Computed values

According to PBE+D3, rock-salt LaP (space group Fm-3m, #225) has an atomic volume of 27 Å³ per atom. In the lab, it shows a volume of 27.34 Å³/atom (diffraction).
At the DFT-PBEsol level, 1T-NiTe2 shows an atomic volume of 22 Å³ per atom. As measured, NiTe2 (P-3m1) has a volume of 22.94 Å³/atom (diffraction).
According to DFT-PBE, HfTa3C4 (space group Pm-3m, #221) (+3% isotropic strain within the (111) plane) has an atomic volume of 12 Å³ per atom.
At the PET-OMat-S (machine-learned potential) level, Pt3CoSi4 (space group Pm, #6) shows an atomic volume of 14 Å³ per atom.
According to DFT-PBE, L10 CuNi (space group P4/mmm, #123) has an atomic volume of 11 Å³ per atom.
According to DFT-PBEsol, LiCuB2C2 (space group Imm2, #44) has an atomic volume of 8 Å³ per atom.
According to PET-MAD-S 1.6 (machine-learned potential), Ru7Pt3 (space group Amm2) (+2.4% uniaxial strain along [001]) has an atomic volume of 14 Å³ per atom.
At the DFT-PBE level, GaAlP2 (space group R3m, #160) shows an atomic volume of 21 Å³ per atom.
At the rev-vdW-DF2 level, Ge2SiC (space group P-6m2, #187) (at a pressure of 1.5 GPa) shows an atomic volume of 20 Å³ per atom.
At the DFT-PBEsol level, YOs4P12 (space group Im-3, #204) shows an atomic volume of 15 Å³ per atom.
At the rev-vdW-DF2 level, W2O5 (space group Cmmm) shows an atomic volume of 13 Å³ per atom.
At the PET-OMat-S (machine-learned potential) level, NaLaO2 (space group R-3m, #166) shows an atomic volume of 16 Å³ per atom.